Crystal  Symmetry  System  Functional  Lattice constant a [Å]  Lattice constant c [Å]  Density [g/cm³]  Mean distance to the nearest neighbour [Å]  Shortest distance from As to its first shell of neighbours [Å]  Longest distance from As to its first shell of neighbours [Å]  expt.
gray arsenic  R-3m  -2.4% equibiaxial strain in (0001)  r2SCAN+D3(BJ)  3.669  11.43  5.603  2.490  2.490  2.490  unstrained As (R-3m): a = 3.762, c = 10.542 Å (diffraction); unstrained As (gray arsenic (α), R-3m): density = 5.73 g/cm³